Calculated properties

Within HSE06, on the structure from r²SCAN+rVV10, of the electrons alone, at long wavelengths, Na₂BrCl₅ [C2/m, no. 12] is found to have a birefringence in HSE06 of 0.821 and a refractive index in HSE06 of 1.797.
CaICl [P3m1] was studied in rev-vdW-DF2, where its density equals 3.36 g/cm³ and its energy above competing phases equals 27 meV/atom.
Within phonons alone in r²SCAN, at 300 K, Ir₂LaB₂C [I4/mmm, no. 139] is found to have a mean free path of electrons at 300 K in r2SCAN of 8.9 nm.
Within PBEsol, at 300 K with vibrations, CrB-type niobium monoboride is found to have a volume at 300 K with vibrations by PBEsol of 11.31 Å³ per atom. Measurements on it find a volume of 11.39 Å³/atom (diffraction).